Calculated properties

formula, space group, case, measured, method, remark, result
AuAg, R-3m, "(10-10) surface, 4.2 Å film", -, DFT (PBE), -, density of electronic states g(E) within roughly 0.2 eV on either side of the Fermi level 0.310 states/eV per atom
GeSi3, Pmn2_1, "neutral germanium monovacancy, under +1.5% of biaxial strain in the (001) plane, 32-atom cell", -, vdW-DF-C09, doubtful, net spin magnetic moment per cell 0.422 Bohr magnetons; largest atomic spin magnetic moment 0.094 Bohr magnetons
GeSi5(010) surface, Imm2, "11.6 Å film, hydrogen-capped", -, PBE0@PBE, -, computed E_gap 2.19 eV
rock-salt rubidium bromide(110) surface, Fm-3m, 14.5 Å film, -, DFT (PBEsol), -, E_vac − E_VBM 5.50 eV
In2NiCo, P4/mmm, -, -, DFT (LDA), -, a 3.041 Å; lattice constant c 6.184 Å; crystal density 10.09 g/cm^3; mean nearest-neighbour distance 2.645 Å; shortest interatomic distance 2.642 Å
magnesium monoxide (MgO), F-43m, "(110)-oriented surface, 6.5 Å film", MgO (Fm-3m): electron affinity = 1 eV, r2SCAN+D4, -, conduction band minimum below the vacuum level 2.42 eV
hexagonal La2O3, P-3m1, "neutral La interstitial, 30-atom cell", -, DFT (LDA), doubtful, net spin magnetic moment per cell 0.228 Bohr magnetons; largest atomic spin magnetic moment 0.019 Bohr magnetons
In6Au6Zr3Hf, Fmm2, "neutral zirconium self-interstitial, 32-atom cell", -, DFT (r2SCAN), -, density of electronic states g(E) within roughly 0.4 eV on either side of the Fermi level 0.542 states/eV per atom
AlGa3N4, P3m1, "neutral gallium monovacancy (site 2 of 3), 32-atom cell", -, DFT (LDA), "doubtful: the moment doesn't fit the electron count, so bands are partly filled on this k-mesh", net spin magnetic moment per cell 1.617 Bohr magnetons; largest atomic spin magnetic moment 0.350 Bohr magnetons
TaNbO5, P21/m, "neutral Ta-on-Nb antisite, 28-atom cell, from the pure elements", -, DFT (PBE), -, E_form -0.56 eV
Zn2HgSeTe2(11-20) surface, P3m1, 4.3 Å film, -, DFT (PBEsol), -, E_vac − E_VBM 5.41 eV
Al2In3ScN6, Cm, -, -, PET-OMat-S (machine-learned potential), -, Θ_D (elastic) 482.3 K
Ga2TeSe, P63mc, "sheet, 3 layers", -, r2SCAN+D3(BJ), -, cleaving energy 0.27 J/m^2
germanium oxide (GeO2), C222_1, "(110)-oriented surface, 13.2 Å film", -, HSE06@PBE, -, E_vac − E_VBM 8.30 eV
InNbScC(10-10) surface, P6_3mc, 11.3 Å film, -, DFT (PBE), -, surface energy γ 2.05 J/m^2
Cd2Al4Se5S3, Cm, -, -, DFT (LDA), -, mixing energy relative to CdAl2S4 and CdAl2Se4 in the I41/amd structure 12.27 meV/atom
Al4Ga3P7, R3m, "neutral gallium monovacancy (site 2 of 3), 42-atom cell, from the pure elements", -, PET-OMAD-S (machine-learned potential), -, E_form 4.42 eV
MoSeTe, P-6m2, "Sb substituting for Te, 1 in 8", -, PET-OMat-S+D3(BJ) (machine-learned potential), -, substitutional energy 0.80 eV
GeSb2Se4, R3m, -, -, rev-vdW-DF2, -, volume per atom 26.0 Å³ per atom
ZrN, P63/mmc, "(10-10) surface, 8.2 Å film", -, DFT (LDA), doubtful: it includes the strain energy of another functional's geometry, surface energy γ 2.59 J/m^2
β-gallium monoselenide, P6_3/mmc, "atomically thin sheet, 3 layers", -, DFT (LDA), -, cleaving energy 0.14 J/m^2
TiCrSb2, -, "(10-10) film, about 14 Å thick, with Bi for the outermost Sb", -, DFT (PBEsol), -, work function 4.62 eV
AlGa3O6, R3, "neutral oxygen monovacancy (site 1 of 2), 40-atom cell", "Al0.5Ga1.5O3 (alloy, monoclinic beta, C2/m): band gap = 5.15 eV (film, XPS energy loss onset)", HSE06@PBE, -, computed maximum gap around the Fermi energy 3.910 eV; computed HOMO-LUMO gap 3.910 eV
strontium titanium oxide (SrTiO3), P4/mbm, -, "SrTiO3 (Pm-3m): Debye temperature = 490 K; SrTiO3 (perovskite structure, Pm-3m): transverse speed of sound = 4.78 km/s (polycrystal); SrTiO3 (perovskite, Pm-3m): longitudinal speed of sound = 8.03 km/s (isotropic aggregate value)", rigid-ion Morse (force field), -, polycrystalline longitudinal elastic wave velocity v_l 7.676 km s⁻¹; isotropic aggregate V_S 4.368 km s⁻¹; Θ_D (elastic) 630.2 K